We ran PET-OMat-S (machine-learned potential) on Ta2Ru (P-3m1) and found that its atomic volume is 16.6 Å^3/atom.

When BP (P63/mmc) (at 2 GPa) is calculated with PET-OMat-S (machine-learned potential), the atomic volume is 10.2 Å^3/atom. In experiments on BP (F-43m) at ambient pressure, the volume is 11.77 Å³/atom (diffraction).

When V3Se (Pm-3n) is calculated with r2SCAN, the atomic volume is 13.0 Å^3/atom.

We ran r2SCAN on Ag2GeMoN4 (I-4) and found that its atomic volume is 13.7 Å^3/atom.

When Be2ZnHgS4 (P-42m) is calculated with PET-OMAD-S (machine-learned potential), the atomic volume is 17.8 Å^3/atom.

When Cu4Ca2Te3Se (Cm) is calculated with r2SCAN, the atomic volume is 22.7 Å^3/atom.

When Zr3ScO (Pm-3m) is calculated with OFR2, the atomic volume is 18.5 Å^3/atom.

When SiGe (Fmmm) is calculated with Tersoff (force field) (remark: doubtful: it relaxed to a cell whose proportions differ from the given one's by over 8%), the atomic volume is 22.6 Å^3/atom.

When CdNi4Yb (F-43m) is calculated with SevenNet-0 (machine-learned potential), the atomic volume is 14.0 Å^3/atom.

We ran r2SCAN+D3(BJ)+SOC on PtKF6 (R-3) and found that its atomic volume is 14.1 Å^3/atom.

When MoCl3 (R-3c) is calculated with HSE06 (remark: not the ground state), the atomic volume is 22.9 Å^3/atom. Experiment gives MoCl3 (C2/c) a volume of 22.32 Å³/atom (diffraction).

We ran PBEsol on ZnRh5 (P4/mmm) (+1.6% biaxial strain in the (001) plane) and found that its atomic volume is 13.6 Å^3/atom.